Simulation summary

According to DFT (r2SCAN), the silver thallium telluride AgTlTe (P4/nmm, No. 129) has a calculated minimum direct band gap of 1.266 eV. According to r²SCAN+D4, ordered In0.5Ga0.5S (R3m, No. 160) has a calculated minimum direct band gap of 1.542 eV. At the mTASK level, wurtzite BAs (P63mc, No. 186) (-4.5% uniaxial strain along [0001]) shows a calculated minimum direct band gap of 2.122 eV. Experimentally, unstrained BAs (zinc blende, F-43m) has a smallest direct gap of 4.12 eV (300 K, spectroscopic ellipsometry). According to hybrid DFT (HSE06), the aluminum vanadium oxide AlVO4 (Fd-3m, No. 227) has a calculated minimum direct band gap of 4.643 eV, a directionally averaged hole effective mass (harmonic mean) of 1.351 m_e, a G_H of 62.72 GPa, a VRH Young's modulus of 170.9 GPa and a Hill-averaged Poisson ratio of 0.363.